Calculated properties

Q: What does r²SCAN give for Zn2Mn2Nb2O9 [P-3c1]?
A: The volume is 11 Å^3/atom.
In experiments on Zn2Mn2Nb2O9 (P3c1), the volume is 11.46 Å³/atom (diffraction).

Q: What does r2SCAN+U give for AgMn₂P₂O₈ [P1̄]?
A: The total magnetic moment per atom is 0.7 μB/atom.

Task: estimate the HSE06, on the structure from r2SCAN+U, of the electrons alone, at long wavelengths result for Gd₃CuO₆ (gadolinium copper oxide) [Amm2].
Answer: optical index n 2.122 and linear birefringence 0.277

Task: estimate the evGW0 result for Sc₂Ti₂O₇ (scandium titanium oxide) [C2/m].
Answer: calculated E_g 6.5 eV

Task: estimate the isotropic Eliashberg theory in r2SCAN result for the Li-Ag compound Li₅Ag [C2/m].
Answer: T_c (iso. Eliashberg, r2SCAN, incl. any SOC correction) 0.5 K

Task: estimate the Boltzmann equation in PET-MAD, on a structure that the potential relaxed and DFT didn't result for Nb₃N₂ (niobium nitride) [R3̄c] (temperature: 300) (remark: without scattering by electrons; metallic, and in good metals electrons carry most of the heat; the lattice part leaves out scattering by electrons, so may be too high).
Answer: mean phonon thermal conductivity κ_ph at 300 K from the Peierls-Boltzmann equation with a learned interatomic potential 42.07 W m⁻¹ K⁻¹, largest eigenvalue of the κ_l tensor at 300 K (MLIP + BTE) 45.18 W m⁻¹ K⁻¹, lattice thermal conductivity along the least conductive direction at 300 K (BTE, machine-learned potential) 40.51 W m⁻¹ K⁻¹, lattice thermal conductivity anisotropy ratio κ_max/κ_min at 300 K (BTE, machine-learned potential) 1.12, isotropic average of κ_l at 300 K in the absence of isotopic disorder (MLFF-based Boltzmann transport calculation) 42.09 W m⁻¹ K⁻¹ and κ_L along a at 300 K (MLIP, BTE) 40.51 W m⁻¹ K⁻¹

Q: What does r2SCAN+rVV10, from the Fermi surface give for Sb₃Se₄ [C2/m]?
A: The ⟨ħω_p⟩ is 2.24 eV.

Q: What does anisotropic Eliashberg theory in r2SCAN give for Mo₂B₃ (molybdenum boride) [P6₃/mmc]?
A: The superconducting transition temperature from anisotropic Eliashberg theory in r2SCAN, including any correction for spin-orbit coupling is 10.0 K.

Task: estimate the r²SCAN result for the Mn-Ag-Zn compound Mn₂AgZn₉ [P4/mmm].
Answer: photon-energy span of the hyperbolic band 0.00 eV, CIELAB chroma C*_ab 0.0, perceptual lightness L* 85.5, a* (redness/greenness) 0.00, b* component in CIE L*a*b* color space 0.0 and smallest principal plasma frequency ħω_p 3.55 eV

Q: What does HSE give for Mg2AsN3 [Cmc21]?
A: The total magnetic moment per atom is 0.0 μB/atom.

Q: What does r²SCAN give for Fe4Zn [I4/m]?
A: The maximum on-site magnetic moment is 2.82 μB, the magnetization is 2.04 T, the Fermi-level spin polarization magnitude is 48 % and the E(lowest non-FM order) − E(FM) is 87 meV per magnetic atom.

Task: estimate the strained cells' stresses (r2SCAN) result for half-Heusler hafnium nickel tin [F4̄3m].
Answer: longitudinal elastic constant c_l (input to AMSET) 256 GPa

Task: estimate the r²SCAN result for the B2 RhY(110) surface [Pm3̄m].
Answer: surface energy σ 1.4 J m⁻²

Task: estimate the r2SCAN+rVV10 result for BiSb₂Te₃ [P3̄m1].
Answer: incompressibility 33 GPa

Q: What does r²SCAN give for Y₂Pd₄P₃ (yttrium palladium phosphide) [I4̄m2]?
A: The electrical resistivity of a square nanowire 8 nm wide at 300 K (r2SCAN, with any SOC correction) is 69.0 uOhm cm, the τ_Drude (300 K, r2SCAN, SOC-corrected where applicable) is 8.7 fs, the electrical resistivity due to phonon scattering at 77 K in the Ziman approximation, using r2SCAN with any correction for spin-orbit interaction is 14.37 uOhm cm, the plasma frequency (r2SCAN, with any SOC correction) is 2.88 eV, the phonon-limited TCR at 300 K (r2SCAN, including any SOC correction) is 0.349 % per K and the resistivity anisotropy ρ_max/ρ_min (r2SCAN, with any spin-orbit correction) is 17.41.

Task: estimate the HSE result for ZnSr₂Ge₂O₇ [P4̄2₁m].
Answer: calculated smallest direct gap 5.07 eV, density ρ 4.63 g/cm^3 and energy above the lowest-energy combination of other phases -20 meV atom⁻¹
When it is measured, the band gap is 4.31 eV (powder, 295 K, diffuse reflectance).

Task: estimate the HSE result for Ba₂Cu₃O₅ (barium copper oxide) [Cmmm] (remark: without scattering by spins).
Answer: lattice thermal conductivity along the a axis at 300 K from the Boltzmann transport equation with HSE06 6.75 W m⁻¹ K⁻¹, lattice thermal conductivity along the b axis at 300 K from the Boltzmann transport equation with HSE06 5.09 W m⁻¹ K⁻¹, κ_L,c (300 K, BTE, HSE06) 3.15 W m⁻¹ K⁻¹, isotopically pure mean κ_L at 300 K (HSE06, BTE) 5.02 W m⁻¹ K⁻¹ and phonon thermal conductivity in the direction of highest conductivity at 300 K from HSE06 Boltzmann transport calculations 6.75 W m⁻¹ K⁻¹

Q: What does r2SCAN+rVV10 give for magnesium telluride (MgTe) [F4̄3m]?
A: The maximum acousto-optic figure of merit M_2 for longitudinal waves is 1.33 10⁻¹⁵ s³/kg, the maximum n⁷p²/(ρv) for Brillouin scattering is 38.3 10⁻⁹ m² s/kg, the mean refractive index change per unit pressure is 3.07 10⁻³ per GPa and the largest stress-optical coefficient is 23.8 per TPa.

Q: What does r²SCAN give for the MoSmO₄F(102̄) surface [P2₁/c] (remark: 4f levels left out)?
A: The IP is 7.9 eV.

Task: estimate the HSE result for Cd4ZnTe5 [R3m].
Answer: lattice thermal conductivity along the a axis at 300 K from the Boltzmann transport equation with HSE06 4.63 W m⁻¹ K⁻¹, lattice thermal conductivity along the b axis at 300 K from the Boltzmann transport equation with HSE06 4.63 W m⁻¹ K⁻¹, κ_L,c (300 K, BTE, HSE06) 4.40 W m⁻¹ K⁻¹, phonon MFP at 50% of cumulative κ_L at 300 K from the HSE06 Boltzmann transport equation 123.9 nm, isotopically pure mean κ_L at 300 K (HSE06, BTE) 4.61 W m⁻¹ K⁻¹ and Γ_4ph/Γ_total of heat-carrying phonons (HSE06, 300 K) 20.4 %

Q: What does strained cells' stresses (r2SCAN+rVV10) give for MgBe₂Te₃ (magnesium beryllium telluride) [Cmc2₁] (temperature: 900, bands: hse06, carriers: electrons, doping: 19)?
A: The longitudinal elastic constant c_l (input to AMSET) is 88 GPa.

Task: estimate the vdW-DF-cx result for InGeTe₃ [P3̄1m].
Answer: volume 31 Å^3/atom

Task: estimate the r2SCAN+rVV10, from the optical spectrum result for Sr₆Sb₃O [Cmc2₁].
Answer: Drude plasma frequency 1.40 eV

Task: estimate the HSE result for Ca6SeS5 [C2/m].
Answer: volume 24 Å^3/atom

Task: estimate the r²SCAN result for CaMg₁₄ZnO₁₆ (calcium magnesium zinc oxide) [I4/mmm].
Answer: max. principal κ_L (300 K, BTE, r2SCAN) 17.29 W m⁻¹ K⁻¹

Q: What does r²SCAN give for the Cu3Au-type Ni₃Mn(111) surface?
A: The workfunction is 4.7 eV.

Task: estimate the r²SCAN result for ZrCaGeO₅ [P1̄].
Answer: density ρ 4.43 g/cm^3, energy above the lowest-energy combination of other phases 10 meV atom⁻¹ and cohesive energy (E_coh) 6.21 eV/atom

Q: What does r2SCAN+rVV10, without spin-orbit coupling, over all directions give for MgHg₂Te₃ (magnesium mercury telluride) [Cc]?
A: The CBM effective mass is 0.08 mₑ.

Task: estimate the r²SCAN result for Y₅Ni₂Sb (yttrium nickel antimonide) [I4/mcm].
Answer: incompressibility 67 GPa

Q: What does r²SCAN give for Pt₂PdSi (platinum palladium silicide) [Cmcm]?
A: The calculated E_g is 0.0 eV.

Q: What does r²SCAN give for ScNb₂B₆ (scandium niobium boride) [P6/mmm]?
A: The formation energy per atom is -0.9 eV/atom.

Q: What does r²SCAN give for the MgNaBO₃(001) surface [C2/c]?
A: The surface energy σ is 1.1 J m⁻².